Simulation summary

Calculations on Sr3NiO4F (space group #140) with r²SCAN yield a net magnetization of 0.00 μB per atom.
With r²SCAN, we obtain for Nb2CGa MAX phase (space group P63/mmc) (remark: without LO-TO splitting) a highest phonon wavenumber at q = 0 (without LO–TO splitting) of 632 cm^-1.
Calculations on KCo2Hg9 (space group #191) ([1-100] axis strained uniaxially by +2%) with PBE yield a V/N of 25.3 Å3/atom.
Calculations on Cd3ZnS3Se (space group #160) with PET-OMat-S+D3(BJ) (machine-learned potential) yield a Hill shear modulus of 19.09 GPa, a modulus of elasticity (Hill average) of 51.77 GPa, a C11 of 90.10 GPa, a C12 of 45.60 GPa, a C13 of 42.23 GPa and a C33 of 98.21 GPa.
With HSE06+D3(BJ)-ATM, we obtain for LaSc2RuO6 (space group #146) (shear strain of +4.5% between the [0001] and [1-100] directions) a net magnetization of 0.10 μB per atom.
Calculations on Ba2ZrTiO6 (space group #123) ([110] axis strained uniaxially by -2%) with rigid-ion Morse (force field) yield an E_strain of 4.409 meV atom⁻¹ and a uniaxial stress (+ tensile, − compressive) of -5.138 GPa.
Calculations on marshite (copper(I) iodide) with PBEsol+D3 yield a V/N of 25.5 Å3/atom. As measured, CuI (F-43m) has a volume of 29.08 Å³/atom (diffraction).
With PET-OMAD-S (machine-learned potential), we obtain for TaVN2 (space group #187) a frequency of the lowest Γ-point optical mode (negative values denote imaginary frequencies) of 213.6 cm^-1.
With PBE+D3, we obtain for LiC (space group #71) a frequency of the lowest Γ-point optical mode (negative values denote imaginary frequencies) of 300.7 cm^-1.
With PET-MAD-S 1.6 (machine-learned potential), we obtain for HfZr4Ti3Si8 (space group #6) ((001) plane strained biaxially by -0.75%) an E_strain of 1.745 meV atom⁻¹ and a half-trace of the in-plane stress tensor (compression negative) of -2.278 GPa.
With optB88-vdW, we obtain for LaScHf2O7 (space group #5) an orientationally averaged effective hole mass (harmonic average) of 1.661 m_0.
With PBE, we obtain for CaZn3O4 (space group #6) an average distance from the Ca site to its 4 nearest neighbors of 2.206 Å.
Calculations on PtRu3 (space group #166) ([1-100] axis strained uniaxially by -1.5%) with MACE-MPA-0 (machine-learned potential) yield an E_strain of 4.936 meV atom⁻¹ and a uniaxial stress (+ tensile, − compressive) of -7.343 GPa.
With PBE, we obtain for SrHfCO (space group R3m) (-0.8% biaxial strain in the (0001) plane) a strain perpendicular to the (0001) plane of 0.363 %.
Calculations on barium titanate (space group #20) (+1.5% [001] uniaxial strain, lateral dimensions fixed) with WC yield an electron effective mass of 0.87 m_0. In experiments on unstrained BaTiO3 (P4mm), the electron mass is 6.5 m_e.
With MACE-MPA-0 (machine-learned potential), we obtain for ScGa3O6 (space group R3) a ΔEf of -2.31 eV atom⁻¹.
With PBEsol, we obtain for MnCuCd2 (space group #123) ((001) plane strained biaxially by +2.4%) a DOS near EF (about ±0.2 eV) of 0.641 states/eV per atom, a spin polarization around the Fermi energy of -49.60 %, a largest atomic spin magnetic moment of 3.398 μB and a half-trace of the in-plane stress tensor (compression negative) of 0.765 GPa.
Calculations on Li5PS4Cl2 (space group #38) with PBE yield an orientationally averaged effective hole mass (harmonic average) of 1.471 m_0.
With PBEsol, we obtain for HfMoSi (space group #62) ((001) plane strained biaxially by +1.5%) a V/N of 16.5 Å3/atom.
Calculations on CoMn (space group #166) (shear strain of +3.6% between the [11-20] and [0001] directions) with PBEsol yield a mean nearest-neighbor separation of 2.397 Å, a d_min(Co–first shell) of 2.397 Å and a longest center-to-vertex distance in the Co coordination polyhedron of 2.468 Å.
Calculations on an ultrathin sheet of bismuth chloride with PBE yield a conduction band minimum below the vacuum level of 4.43 eV.
Calculations on BaSr2Sn3O9 (space group #164) with LAK (remark: doubtful: it includes the strain energy of another functional's geometry) yield a ΔEf of -2.52 eV atom⁻¹.
With r²SCAN, we obtain for NaCl-type cesium hydride a V/N of 32.6 Å3/atom. Experiment gives it a volume of 32.40 Å³/atom (diffraction).
Calculations on Mg4SeTe3 (space group Cm) (+3% biaxial strain in the (001) plane, other dimensions held) with B3LYP yield a theoretical direct gap Eg,dir of 3.012 eV.
Calculations on BiFeO3 (space group R3c) with r²SCAN (remark: not the ground state) yield a DOS near EF (about ±0.2 eV) of 0.297 states/eV per atom, a spin polarization around the Fermi energy of -27.20 % and a largest atomic spin magnetic moment of 4.012 μB. In experiments on it, the ordered moment is 3.9 μB (for Fe, give or take 0.2, including the spin that spreads onto neighbouring oxygen, at 5 K, by inelastic neutron scattering, on a single crystal).
Calculations on skutterudite iridium triarsenide with r²SCAN yield a Hill shear modulus of 97.36 GPa, a modulus of elasticity (Hill average) of 238.2 GPa, a C11 of 284.9 GPa, a C12 of 72.73 GPa and a C44 of 91.94 GPa.
Calculations on InBBi2 (space group R3m) with PBE yield a DOS near EF (about ±0.2 eV) of 0.533 states/eV per atom.
Calculations on LiCaSn (space group #187) with PET-OMat-S (machine-learned potential) yield a frequency of the lowest Γ-point optical mode (negative values denote imaginary frequencies) of 60.65 cm^-1.
Calculations on an ultrathin sheet of germanium selenide (in-plane εxx = εyy = +1.5%) with PBE yield an orientationally averaged effective hole mass (harmonic average) of 0.273 m_0, an E_strain of 2.350 meV atom⁻¹ and an average in-plane stress σ2D (+ tensile, − compressive) of 0.719 N/m.
Calculations on an ultrathin sheet of SnSb2Te4 with r²SCAN yield an IP of 4.99 eV.
Calculations on Al2B3N2P3 (space group Cm) with LDA yield a d_min(N–first shell) of 1.492 Å and a longest center-to-vertex distance in the N coordination polyhedron of 1.920 Å.
With PBEsol, we obtain for KCNTe (space group #57) an electron effective mass of 0.79 m_0.